Computed values

HSE06 predicts that the (10-10) surface of BaAg2Al in P63/mmc (7.9 Å film) (remark: doubtful) has a density of states within about 0.2 eV of the Fermi level of 0.618 states/eV per atom.
GFN1-xTB (tight binding) gives LiCu3Cl4 in I-42m a mean electron effective mass of 0.82 m_e.
GGA-PBEsol predicts that a neutral Cd monovacancy (site 3 of 3) in Cd3MgSe4 in P3m1 (32-atom cell, μi = μi(pure element)) has a formation energy of 3.46 eV.
r²SCAN gives the WTa3(0001) surface in R-3m (film thickness 4.7 Å) a work function of 3.64 eV.
GGA-PBEsol predicts that hexagonal WO3 in P6/mmm has a formation energy of -2.19 eV/atom. Experiment gives WO3 (P21/c) a formation enthalpy of -842.9 kJ/mol.
HSE12s predicts that a neutral Sc-on-V antisite in BaScV2O8 in P-3m1 (36-atom cell) has a net spin moment of the cell of 5 μB and a largest spin moment on one atom of 1.472 μB.
r²SCAN predicts that a neutral P-on-Al antisite (site 1 of 2) in InAl2BP4 in R3m (32-atom cell) has a mean outward shift of the defect site's first shell of neighbours of -0.004 Å and a largest shift of a host atom of 0.083 Å.
SevenNet-0 (machine-learned potential) predicts that Zn2Ga3Al3 in Immm has a volume of 16.9 Å³/atom.
r²SCAN predicts that Pd substituting for Cu in Al3CuNb2 in P63/mmc (16.7% Pd-doped) has a lattice constant a of 5.141 Å, a lattice constant c of 7.960 Å, a mean distance from the doped site to its 6 nearest neighbours of 2.514 Å and a change in volume per atom of 0.615 %.
HSE06 gives N substituting for O (site 5 of 7) in V2SrP4O14 in P-1 (sublattice concentration 1/28) a calculated gap between filled and empty levels of 3.154 eV, a net spin moment of the cell of 7 μB and a largest spin moment on one atom of 1.651 μB.
TASK predicts that the (100) surface of InAlSe2 in C2/c (12.0 Å film) has an electron affinity of 4.80 eV.
r²SCAN predicts that the CoRhSrAs2(100) surface in I-4m2 (film thickness 3.9 Å) has a calculated band gap of 0.00 eV.
HSE06 gives the CuCa2O2Cl2(100) surface in I4/mmm (film thickness 9.6 Å) (remark: doubtful: it includes the strain energy of another functional's geometry) a surface energy of 0.84 J/m2.
GGA-PBEsol gives the (001) surface of Y5Fe2 in C2/c (10.3 Å film) a density of states within about 0.2 eV of the Fermi level of 1.013 states/eV per atom.
mBEEF predicts that the KHS(11-20) surface in R3m (film thickness 7.4 Å) has an electron affinity of 1.59 eV.
PET-OMat-S (machine-learned potential) gives Y substituting for In in epsilon-In2S3 (sublattice concentration 1/12) a substitution energy of -3.66 eV.
r2SCAN+rVV10 gives SnGe3O6 in R3 a formation energy of -1.60 eV/atom.
r²SCAN predicts that Sr5Ge2Si in I4/mcm has a density of states within about 0.4 eV of the Fermi level of 0.422 states/eV per atom.
r²SCAN predicts that W substituting for Ta in Zr3Ta2C5 in C2/m (1 in 6) has a substitution energy of 1.81 eV.
LDA gives Ni3Mo in P63/mmc (remark: doubtful: it includes the strain energy of another functional's geometry) a formation energy of -0.07 eV/atom.
GGA-PBEsol gives La2PTe in R3m a bulk modulus of 68 GPa.
MACE-MPA-0 (machine-learned potential) predicts that Pd2Pt2MoCr in Pmm2 has a volume of 15.1 Å³/atom.
r2SCAN-L gives Ge substituting for Mo in fergusonite MoCaO4 (sublattice concentration 1/4) (remark: doubtful: it includes the strain energy of another functional's geometry) a substitution energy of 6.26 eV.
GGA-PBEsol gives a neutral Mg vacancy in Mg2LaSi2 in I4/mmm (25-atom cell) a density of states within about 0.4 eV of the Fermi level of 0.498 states/eV per atom.